Calculated properties

Crystal	Space group	Case	Method	Result	experiment
Pb7S4Se3	R-3m	R-3m order with 43% unlike pairs	PBEsol	density 8.049 g/cm³; mean distance to the nearest neighbour 2.974 Å; lattice constant a 4.230 Å; lattice constant c 72.51 Å	-
HfPtSe4	P-3m1, no. 164	-	PBE+D3(BJ)	density 8.572 g/cm³; mean distance to the nearest neighbour 2.594 Å; lattice constant a 3.732 Å; lattice constant c 22.14 Å; mean distance from the Hf site to its 6 nearest neighbours 2.675 Å	-
rock-salt nickelous oxide	-	biaxially strained by -1% in the (110) plane	PBE	density 6.691 g/cm³; mean distance to the nearest neighbour 2.086 Å; shortest distance from O to its first shell of neighbours 2.086 Å; longest distance from O to its first shell of neighbours 2.108 Å; strain normal to the (110) plane 1.135 %	unstrained NiO (bunsenite, Fm-3m): density = 6.809 g/cm³ (X-ray density)
RbLiS	P4/nmm, no. 129	-	PBEsol	density 3.019 g/cm³; mean distance to the nearest neighbour 2.776 Å; lattice constant a 4.363 Å; lattice constant c 7.192 Å; mean distance from the Li site to its 4 nearest neighbours 2.525 Å	a = 4.429, c = 7.236 Å (anti-PbFCl)
SbNbBi2Br2	P-6m2, no. 187	-	PBE+D3(BJ)	density 8.477 g/cm³; mean distance to the nearest neighbour 3.008 Å; lattice constant a 3.430 Å; mean distance from the Br site to its 3 nearest neighbours 2.995 Å	-
InLi7O4	C2/m, no. 12	-	PBE	density 2.393 g/cm³; mean distance to the nearest neighbour 1.867 Å; lattice constant a 7.073 Å; lattice constant b 5.972 Å; lattice constant c 7.472 Å; β of the conventional cell 90.09 °	-
ordered KBeAs0.5Sb0.5	P-6m2, no. 187	-	PBEsol	density 3.272 g/cm³; mean distance to the nearest neighbour 2.709 Å; lattice constant a 4.045 Å; lattice constant c 10.49 Å; mean distance from the K site to its 12 nearest neighbours 3.512 Å	-
KInHf2O6	P4/mmm, no. 123	-	r2SCAN	density 7.531 g/cm³; mean distance to the nearest neighbour 2.177 Å; lattice constant a 4.068 Å; lattice constant c 8.087 Å; mean distance from the In site to its 12 nearest neighbours 2.727 Å	-
pyrochlore AgTaO3	Fd-3m	-1.2% biaxial strain in the (110) plane	r2SCAN	density 8.029 g/cm³; mean distance to the nearest neighbour 2.091 Å; shortest distance from O to its first shell of neighbours 1.958 Å; longest distance from O to its first shell of neighbours 1.993 Å; strain normal to the (110) plane 0.994 %	unstrained AgTaO3 (perovskite type): density = 9.244 g/cm³ (X-ray cell volume)
cubic SrSnO3	Pm-3m	-	PBEsol	density 6.305 g/cm³; mean distance to the nearest neighbour 2.199 Å; lattice constant a 4.061 Å; mean distance from the Sn site to its 6 nearest neighbours 2.031 Å	SrSnO3 (orthorhombic, Pnma): density = 6.56 g/cm³ (powder, X-ray density)
MgMnO2	R3m, no. 160	-	PBE	density 3.557 g/cm³; mean distance to the nearest neighbour 2.019 Å; lattice constant a 3.315 Å; lattice constant c 32.74 Å; mean distance from the Mn site to its 4 nearest neighbours 2.063 Å	-
PTaC2	P3m1, no. 156	-	PBE+D3(BJ)	density 7.533 g/cm³; mean distance to the nearest neighbour 1.941 Å; lattice constant a 3.109 Å; lattice constant c 18.64 Å; mean distance from the P site to its first shell of neighbours 1.878 Å	-
KYTi2O6	Amm2, no. 38	-	r2SCAN	density 4.518 g/cm³; mean distance to the nearest neighbour 2.018 Å; lattice constant a 7.711 Å; lattice constant b 5.486 Å; lattice constant c 5.556 Å; mean distance from the Ti site to its 6 nearest neighbours 1.958 Å	-
cubic perovskite CsHgF3	-	biaxially strained by +2% in the (001) plane	PBE	density 6.206 g/cm³; mean distance to the nearest neighbour 2.535 Å; shortest distance from Cs to its first shell of neighbours 3.312 Å; longest distance from Cs to its first shell of neighbours 3.370 Å; strain normal to the (001) plane -1.572 %	-
Bi2OTe2	P4/nmm	-	r²SCAN+D3(BJ)	density 8.159 g/cm³; mean distance to the nearest neighbour 2.717 Å; lattice constant a 4.197 Å; lattice constant c 15.92 Å; mean distance from the Te site to its first shell of neighbours 3.027 Å	-
Ba2HfPbO6	P4/mmm	-	PBEsol	density 8.377 g/cm³; mean distance to the nearest neighbour 2.260 Å; lattice constant a 4.220 Å; lattice constant c 8.420 Å; mean distance from the Pb site to its 6 nearest neighbours 2.130 Å	-
Pb4CGe3	Amm2, no. 38	-	PBEsol	density 7.886 g/cm³; mean distance to the nearest neighbour 2.518 Å; lattice constant a 4.258 Å; lattice constant b 8.611 Å; lattice constant c 12.16 Å; mean distance from the Pb site to its first shell of neighbours 2.535 Å	-
ZnSnO2	P4mm, no. 99	-	rev-vdW-DF2	density 5.197 g/cm³; mean distance to the nearest neighbour 2.072 Å; lattice constant a 3.882 Å; lattice constant c 4.582 Å; mean distance from the Zn site to its 4 nearest neighbours 2.017 Å	-
1T-platinum(IV) selenide	P-3m1, no. 164	-	PBE+D3(BJ)	density 9.881 g/cm³; mean distance to the nearest neighbour 2.526 Å; lattice constant a 3.773 Å; lattice constant c 4.813 Å; mean distance from the Pt site to its 6 nearest neighbours 2.526 Å	density = 9.53 g/cm³, a = 3.728, c = 5.081 Å (1T)
MgHgZnSe3	P3m1, no. 156	-	PBEsol	density 7.069 g/cm³; mean distance to the nearest neighbour 2.708 Å; lattice constant a 3.872 Å; lattice constant c 9.541 Å; mean distance from the Se site to its 6 nearest neighbours 2.745 Å	-
ZrVWC2	R3m, no. 160	-	PBEsol	density 9.685 g/cm³; mean distance to the nearest neighbour 2.124 Å; lattice constant a 3.094 Å	-
BiTiO3	P4mm, no. 99	-	rev-vdW-DF2	density 7.834 g/cm³; mean distance to the nearest neighbour 2.013 Å; lattice constant a 3.950 Å; lattice constant c 4.141 Å; mean distance from the Ti site to its 6 nearest neighbours 2.039 Å	-
ordered PdGe0.25Si0.75	R3, no. 146	-	PBEsol	density 8.410 g/cm³; mean distance to the nearest neighbour 2.547 Å; lattice constant a 6.795 Å; lattice constant c 8.630 Å; mean distance from the Pd site to its 13 nearest neighbours 2.792 Å	-
SiAl7	P4/mmm, no. 123	-	PBEsol	density 2.836 g/cm³; mean distance to the nearest neighbour 2.799 Å; lattice constant a 5.709 Å; lattice constant c 3.897 Å; mean distance from the Si site to its 12 nearest neighbours 2.813 Å	-